First-principles data

Within DFT-LDA, Fr2GeRnF6 (space group I4/mmm) (compare: mixture) is found to have a V_0 (LDA) of 21.59 Å^3/atom and a formation energy in the local density approximation of -2.641 eV/atom.
Within DFT-LDA, NaCu3O4 (space group Pm-3n) (compare: mixture) is found to have a V_0 (LDA) of 9.44 Å^3/atom, a formation energy in the local density approximation of -1.025 eV/atom and a largest magnetic moment on any atom from DFT-LDA of 0.00 μB.
As measured, ZnPdF6 (R-3) has a volume of 12.10 Å³/atom (diffraction). ZnPdF6 (space group R-3) (compare: mixture) was studied in DFT-LDA, where its V_0 (LDA) equals 11.25 Å^3/atom and its formation energy in the local density approximation equals -1.875 eV/atom.
Within DFT-LDA, monoclinic LiLu5Ti2O12 (space group P2_1/c) (compare: mixture) is found to have a V_0 (LDA) of 10.85 Å^3/atom and a formation energy in the local density approximation of -3.634 eV/atom.
In the lab, NbNiB (Cmcm) shows a volume of 11.41 Å³/atom (diffraction). orthorhombic NbNiB (space group Cmcm) (compare: mixture) was studied in DFT-LDA, where its V_0 (LDA) equals 10.69 Å^3/atom and its formation energy in the local density approximation equals -0.620 eV/atom.
trigonal RbBiO3 (space group P3) (compare: structure) was studied in DFT-LDA, where its V_0 (LDA) equals 17.83 Å^3/atom and its formation energy in the local density approximation equals -1.386 eV/atom.
As measured, KClO4 (Pnma) has a volume of 14.80 Å³/atom (120 K, diffraction) and a formation enthalpy of -0.75 eV/atom (298 K). Within DFT-LDA, KClO4 (space group Pnma) (compare: mixture) is found to have a V_0 (LDA) of 13.52 Å^3/atom and a formation energy in the local density approximation of -1.013 eV/atom.
Within DFT-LDA, hexagonal FeNiSi (space group P6_3/mmc) (compare: mixture) is found to have a V_0 (LDA) of 10.35 Å^3/atom, a formation energy in the local density approximation of -0.441 eV/atom and a largest magnetic moment on any atom from DFT-LDA of 1.32 μB.